Calculated properties

Task: estimate the DFT (PBEsol) result for CaAl₂O₄ in P2₁/m (-2.4% axial strain in the [100] direction).
Answer: lowest optical phonon at the zone centre (negative if imaginary) 159.8 cm⁻¹, mean electronic relative permittivity 3.304 and long-wavelength refractive index (mean over directions) 1.818
Experiment gives unstrained CaAl2O4 (P21/c) a refractive index of 1.643 (at 589 nm).

Q: What does MGGAC give for ZnAg₂SiS₄ in Pmn2₁?
A: The mean electron mass is 0.26 electron masses.

Q: What does vdW-DF2 give for Ti₂Si₃ in Fdd2 (remark: doubtful: it includes the strain energy of another functional's geometry)?
A: The energy of formation is -0.13 eV per atom.

Task: estimate the r2SCAN+rVV10 result for ordered MgMnSe₀.₅Te₁.₅ in P4̄m2 (remark: not the ground state).
Answer: hole mass (harmonic mean over directions) 0.622 m_e and largest spin moment on one atom 4.528 μB

Task: estimate the DFT (PBEsol) result for rock salt InP (under biaxial strain of +0.5% in the (110) plane) (remark: without LO-TO splitting).
Answer: top optical phonon 174 cm⁻¹
As measured, unstrained InP (zinc blende (B3), F-43m) has a highest zone-centre phonon of 306.9 cm⁻¹ (confocal micro-Raman).

Q: What does PET-OMat-S+D3(BJ) (machine-learned potential) give for Sn₂PtS₄Se₂ in C2/m (under biaxial strain of -1% in the (100) plane)?
A: The lowest optical phonon at the zone centre (negative if imaginary) is 55.23 cm⁻¹.

Task: estimate the r2SCAN meta-GGA result for ZnSe in Fm-3m.
Answer: density 6.380 g/cm³, mean distance to the nearest neighbour 2.658 Å, lattice constant a 5.316 Å and shortest distance from Zn to another atom 2.658 Å
As measured, ZnSe (F-43m) has a density of 5.265 g/cm³.

Q: What does optPBE-vdW give for TiNb2Al9 in Fmmm (at 10 GPa)?
A: The volume is 15.0 Å³ per atom.